Simulation summary

compound & space group & system & method & atomic volume [Å³ per atom] & measured \\
\hline
VS$_{2}$H & #160 & - & r²SCAN+D3(BJ) & 13.1 & - \\
Pd2B & Pnnm & +1.5% biaxial strain in the (001) plane & SevenNet-l3i5 (machine-learned potential) & 13.1 & unstrained Pd2B (Pnnm): volume = 12.47 Å³/atom (diffraction) \\
Zn$_{2}$AgCu$_{3}$Si$_{2}$Te$_{8}$ & #5 & - & DFT-r2SCAN & 27.4 & - \\
cuprous oxide & #74 & +0.5% biaxial strain in the (010) plane & DFT-r2SCAN & 13.1 & unstrained Cu2O (Pn-3m): volume = 12.97 Å³/atom (diffraction) \\
Ni$_{3}$Sb$_{2}$ & #72 & - & DFT-HSE06 & 15.5 & - \\
Sn$_{3}$CGe$_{2}$ & #115 & +1.5% uniaxial strain along [001] & PET-OMAD-S (machine-learned potential) & 23.8 & - \\
ordered Sr$_{0.5}$Ca$_{0.5}$MoO$_{4}$ & #82 & - & DFT-r2SCAN & 13.8 & - \\
AlCuMg$_{2}$S$_{4}$ & #121 & - & DFT-HSE06 & 20.5 & - \\
Na$_{3}$Ba$_{3}$Sb$_{2}$Bi & #189 & at 3 GPa & WC & 31.9 & - \\
AlCuNi & #74 & - & MACE-MPA-0 (machine-learned potential) & 12.7 & - \\
Cu$_{4}$Ag$_{3}$Ru & #10 & - & DFT-PBEsol & 13.7 & - \\
Cd$_{2}$AgV & #123 & - & DFT-PBEsol & 18.0 & - \\